Compound & Space group & System & Method & Remark & Result & lab value \\
\hline
α-PbO2 & - & - & optB88-vdW & doubtful: it relaxed to a cell whose proportions differ from the given one's by over 8% & shear modulus (Hill average) 27.49 GPa; Young's modulus (Hill average) 74.13 GPa; Poisson's ratio (Hill average) 0.348; longitudinal speed of sound in a polycrystal 3.539 km/s; transverse speed of sound in a polycrystal 1.708 km/s; elastic Debye temperature 236.9 K & - \\
ordered AlP0.4As0.6 & Imm2 & - & PET-MAD-S 1.6 (machine-learned potential) & - & shear modulus (Hill average) 42.87 GPa; Young's modulus (Hill average) 107.3 GPa; Poisson's ratio (Hill average) 0.252; Vickers hardness (empirical estimate) 6.474 GPa; longitudinal speed of sound in a polycrystal 6.363 km/s; transverse speed of sound in a polycrystal 3.665 km/s & - \\
IrCo2Ni & P3m1 & - & MACE-MPA-0 (machine-learned potential) & - & shear modulus (Hill average) 107.7 GPa; Young's modulus (Hill average) 281.2 GPa; elastic constant C11 431.4 GPa; elastic constant C12 196.5 GPa; elastic constant C13 131.2 GPa; elastic constant C33 404.1 GPa & - \\
MgZr3 & Pm-3m & - & PET-OMat-S (machine-learned potential) & - & shear modulus (Hill average) 36.04 GPa; Young's modulus (Hill average) 92.53 GPa; elastic constant C11 108.4 GPa; elastic constant C12 52.83 GPa; elastic constant C44 42.87 GPa & - \\
rock-salt InN & Fm-3m & - & LDA & - & shear modulus (Hill average) 110.8 GPa; Young's modulus (Hill average) 279.2 GPa; elastic constant C11 309.5 GPa; elastic constant C12 136.1 GPa; elastic constant C44 130.5 GPa & - \\
rock-salt HfN & Fm-3m & - & PET-MAD-S 1.6 (machine-learned potential) & - & shear modulus (Hill average) 130.2 GPa; Young's modulus (Hill average) 328.8 GPa; elastic constant C11 534.7 GPa; elastic constant C12 79.70 GPa; elastic constant C44 87.97 GPa; Poisson's ratio (Hill average) 0.263 & shear modulus 174 GPa (rock salt), Young's modulus 530 GPa (fcc), C11 679 GPa (295 K, neutron scattering), C12 119 GPa (295 K, neutron scattering), C44 150 GPa (295 K, neutron scattering), Poisson's ratio 0.25 (cubic) \\
AlTi2Mo & Fm-3m & - & EAM (force field) & - & shear modulus (Hill average) 36.83 GPa; Young's modulus (Hill average) 100.0 GPa; elastic constant C11 138.7 GPa; elastic constant C12 106.6 GPa; elastic constant C44 63.58 GPa; Poisson's ratio (Hill average) 0.358 & - \\
Ga3P2As & Imm2 & lattice parameters set to In3P2As values & PBEsol & doubtful & shear modulus (Hill average) 33.06 GPa; Young's modulus (Hill average) 65.35 GPa; Poisson's ratio (Hill average) -0.012; longitudinal speed of sound in a polycrystal 4.235 km/s; transverse speed of sound in a polycrystal 3.012 km/s; elastic Debye temperature 326.7 K & - \\